First-principles data

Compound & Space group & Case & Method & Remark & Cell volume per atom [Å^3/atom] & experimental value \\
\hline
C7Cl5N & Pc, #7 & - & rVV10 & - & 18 & - \\
Pt3Pd2In & Fddd, #70 & biaxially strained by -1% in the (001) plane & PET-OMAD-S (machine-learned potential) & - & 15 & - \\
Mn6BSi2 & P-62m, #189 & FM & DFT (PBEsol) & - & 10 & - \\
ordered InAs0.2Sb0.8 & R3m, #160 & biaxially strained by +4.5% in the (0001) plane & PET-MAD-S 1.6 (machine-learned potential) & - & 36 & - \\
MgHgBeS3 & P3m1, #156 & - & DFT (PBEsol) & - & 21 & - \\
WRhCoCu & F-43m, #216 & - & r2SCAN meta-GGA & - & 13 & - \\
C6H8P2O4 & P2_1/c, #14 & - & HSE06+D3(BJ) & - & 12 & - \\
HgMoF6 & Fm-3m, #225 & - & vdW-DF2 & - & 34 & - \\
ordered Cs2Sr0.5Ca0.5MgBi2 & C2, #5 & - & SevenNet-0 (machine-learned potential) & doubtful: it relaxed to a cell whose proportions differ from the given one's by over 8% & 45 & - \\
In3Se & Imm2, #44 & - & r2SCAN meta-GGA & - & 27 & - \\
Sr2AlNbO6 & P4/mmm & -2% uniaxial strain along [001] & r2SCAN meta-GGA & - & 12 & - \\
Fe3Pt2Ni & C2/m, #12 & pressure: 3 GPa & r2SCAN meta-GGA & - & 13 & - \\
Ba2HfSe4 & P2_1/m, #11 & - & DFT (PBEsol) & - & 32 & - \\
AgBiS & P1, #1 & pressure: 8 GPa & r2SCAN meta-GGA & - & 21 & - \\
Ca2Pt2GaSn3 & Cm, #8 & pressure: 0.5 GPa & HSE06 hybrid DFT & - & 22 & - \\
W & - & - & N12 & - & 16 & volume = 15.85 Å³/atom (diffraction) \\